First-principles data

compound  space group  case  functional  remark  result  measured
tetragonal Mo₂Si  I4/mcm, no. 140  -  r2SCAN, from the Fermi surface  -  mean plasma frequency 4.81 eV  -
tetragonal BeLi₆O₄  P4₂/nmc, no. 137  -  r2SCAN  -  density 2.23 g/cm³; energy above competing phases 24 meV/atom; cohesive energy 4.38 eV/atom  -
orthorhombic ordered Cs₀.₅Na₀.₅GaSb₄  Pmn2₁, no. 31  temperature: 300  Boltzmann equation in PET-MAD, on a structure that the potential relaxed and DFT didn't  -  mean lattice thermal conductivity at 300 K by the Boltzmann equation in a learned potential 0.31 W/(m K); lattice thermal conductivity in its best direction at 300 K by the Boltzmann equation in a learned potential 0.52 W/(m K); lattice thermal conductivity in its worst direction at 300 K by the Boltzmann equation in a learned potential 0.20 W/(m K); ratio of the best direction's lattice thermal conductivity to the worst's at 300 K by the Boltzmann equation in a learned potential 2.53; mean lattice thermal conductivity with one isotope of each element at 300 K by the Boltzmann equation in a learned potential 0.31 W/(m K); mean width of the phonons, as a share of their frequency, at 300 K by the Boltzmann equation in a learned potential 7.87 %  -
monoclinic AsPt₆SbTe₂  P2₁/m, no. 11  -  r2SCAN+D4  -  net magnetic moment 0.0 μB per atom  -
tetragonal Ba₃O₇Ta₂  I4/mmm, no. 139  -  G0W0@r2SCAN  -  narrowing of the bands at the Fermi level by G0W0 from r2SCAN 4 %; occupied bandwidth by G0W0 from r2SCAN 1.15 eV; quasiparticle weight Z at the Fermi level by G0W0 from r2SCAN 0.63  -
tetragonal Cu₂La₂O₅  P4₂/m, no. 84  -  r2SCAN+U  -  density 6.57 g/cm³; energy above competing phases 24 meV/atom  -
(4 0 3̄)-oriented monoclinic BiInPb₃ surface  Cm, no. 8  -  r2SCAN+rVV10  -  surface energy 0.5 J/m²  -
monoclinic BaS₄Sn₃  Pm, no. 6  -  AMSET without the carriers' screening of phonons (r2SCAN's bands fitted to HSE06's, with spin-orbit coupling)  -  share of polar phonons in the pure crystal's scattering of holes at 600 K 96 %; ratio of the best axis's peak power factor with holes at 600 K by AMSET to the worst axis's at that doping 11.1; peak power factor with holes at 600 K by AMSET along the best axis 8.2 μW/(cm K²); conductivity with 10¹⁹ holes per cm³ at 600 K by AMSET 29 S/cm; mobility with 10¹⁹ holes per cm³ at 600 K by AMSET 18 cm²/(V s)  -
MgTiV2O8  P-1  -  r2SCAN+U, of the electrons alone, at long wavelengths  -  birefringence 0.271; refractive index 2.264  -
tetragonal GeHfTe  P4/nmm, no. 129  -  r2SCAN  -  resistivity at 300 K 16 μΩ cm  -
tetragonal CaIn₂NbTi₂  P4/mmm, no. 123  -  PBEsol  -  density 6.18 g/cm³; energy above competing phases 30 meV/atom; states at Fermi level 0.90 per eV per atom  -
C40 Si₂Ti  P6₂22, no. 180  -  r2SCAN, at 300 K with vibrations  -  volume at 300 K with vibrations by r2SCAN 14.14 Å³ per atom  Si2Ti (Fddd): volume 14.14 Å³/atom (diffraction)
CuAu2O4  I41/a  temperature: 300  Boltzmann equation in the hybrid HSE06  -  mean width of the phonons, as a share of their frequency, in HSE06 at 300 K 0.8 %; share of the lattice thermal conductivity that is tunnelling between modes at 300 K by the Boltzmann equation in HSE06 0.38 %  -
monoclinic BiO₄Ta  C2/c, no. 15  -  r2SCAN+rVV10  -  shear modulus 61 GPa; Young's modulus 153 GPa  -
orthorhombic Al₂InSb₃  Imm2, no. 44  -  HSE06  -  calculated least direct gap 1.60 eV; calculated band gap with spin-orbit coupling 1.36 eV  -
monoclinic B₄DyFe  P2/m, no. 10  -  r2SCAN  -  volume 10 Å³ per atom  -
MoO2F  Imma  -  r2SCAN  -  least plasma energy over polarisations 3.33 eV; ratio of the second-greatest to the greatest of the three principal plasma energies 1; share of sunlight that a flat surface absorbs 39 %; transmittance of daylight through a film 200 nm thick 2 %; plasmonic quality −ε1/ε2 at 555 nm 0.19; reflectance at 555 nm 48 %  -
CrIr2V3O12  Imm2  -  Slack's formula on r2SCAN+U's elastic constants  -  lattice thermal conductivity at 300 K by Slack's formula 1.7 W/(m K)  -
cubic K₂O₃Sn₂  -  -  r2SCAN+rVV10  -  formation energy -1.6 eV per atom  -
(1 0 3)-oriented tetragonal NSn₂Th surface  P4/nmm, no. 129  -  r2SCAN+rVV10  -  surface energy 0.9 J/m²  -
Ni2W(CN)8  I4/mcm  -  r2SCAN  -  lattice thermal conductivity along a at 300 K by the Boltzmann equation in r2SCAN 2.28 W/(m K); lattice thermal conductivity along b at 300 K by the Boltzmann equation in r2SCAN 2.28 W/(m K); lattice thermal conductivity along c at 300 K by the Boltzmann equation in r2SCAN 3.11 W/(m K); free path beyond which half of the heat is carried at 300 K by the Boltzmann equation in r2SCAN 18.1 nm; mean lattice thermal conductivity with one isotope of each element at 300 K by the Boltzmann equation in r2SCAN 2.56 W/(m K); share of the heat-carrying phonons' scattering that is by four-phonon collisions at 300 K by the Boltzmann equation in r2SCAN 42.2 %  -
hexagonal B₂CaOs₃  P6/mmm, no. 191  -  r2SCAN  -  bulk modulus 251 GPa  -
ZrW2N4  Pmc21  -  HSE06  -  calculated band gap 0.2 eV  -
rhombohedral BeBi₂Cs₄  R3̄m, no. 166  -  HSE06  -  calculated least direct gap 1.43 eV; calculated band gap with spin-orbit coupling 0.95 eV  -
hexagonal NaO₂Ta  P6̄m2, no. 187  -  r2SCAN  -  density 8.98 g/cm³; cohesive energy 6.10 eV/atom  -
(2 0 1̄)-oriented monoclinic ordered Ge₀.₇₅Si₀.₂₅O₂ surface  C2/m, no. 12  -  r2SCAN  -  ionization potential 8.2 eV  -
triclinic Na₄O₅Te  P1̄, no. 2  -  r2SCAN, averaged at 300 K, over all directions  -  mean hole mass 19.41 mₑ  -
tetragonal Mg₃N₂O₂Ta  P4/mmm, no. 123  -  r2SCAN, for the best-conducting or the mean polarisation  -  energy of the lowest plasmon for the best-conducting or the mean polarisation 2.23 eV  -
rhombohedral As₄Cu₃Re₃  R3̄, no. 148  -  r2SCAN  -  volume 16 Å³ per atom  -
TiSe  P-6m2  -  r2SCAN+D4  only rough, in a semimetal  ratio of the second-greatest to the greatest of the three principal plasma energies 0.88  -
monoclinic Ca₂Fe₂N₃  C2/m, no. 12  -  r2SCAN, quasi-harmonic to first order  -  mean linear thermal expansion at 300 K by r2SCAN 10.2 10⁻⁶/K; mean linear thermal expansion from 300 to 1000 K by r2SCAN 11.7 10⁻⁶/K; mean Grüneisen parameter at 300 K by r2SCAN 1.34; thermal pressure coefficient at 300 K by r2SCAN 3.39 MPa/K  -
monoclinic F₂₀Pb₇Sb₂  P2₁/m, no. 11  -  r2SCAN+rVV10  -  density 7.32 g/cm³; energy above competing phases 22 meV/atom; cohesive energy 4.11 eV/atom  -